Computed values

1. LuVS4 [I41/amd]: vdW-DF-C09 volume 22.5 Å³ per atom
2. cubic SrSnO3 [Pm-3m]: AM05 volume 13.5 Å³ per atom [experimental value: SrSnO3 (Pnma): volume = 13.07 Å³/atom (diffraction)]
3. Al2InGaSe4 [I222]: r²SCAN volume 25.0 Å³ per atom
4. SnSi2Ge3 [P3m1]: r²SCAN volume 23.7 Å³ per atom
5. GaAl5Sb5As [Pmm2]: GGA-PBE volume 29.0 Å³ per atom
6. In3Al2GaN6 [C2/m]: r²SCAN volume 10.6 Å³ per atom
7. HfZrSi2O8 [I-4]: GGA-PBE volume 10.0 Å³ per atom
8. HfTiNbN3 [Imm2]: GGA-PBEsol volume 10.5 Å³ per atom
9. CdSnHg2Te4 [P4/mmm]: SevenNet-l3i5 (machine-learned potential) volume 30.1 Å³ per atom
10. Cd2Hg2TeSe3 [P3m1]: GGA-PBEsol volume 30.1 Å³ per atom
11. Hf2Ta3C5 [I4/mmm]: GGA-PBE volume 11.7 Å³ per atom
12. Ca6Ge2SO [Fm-3m]: GGA-PBE volume 24.8 Å³ per atom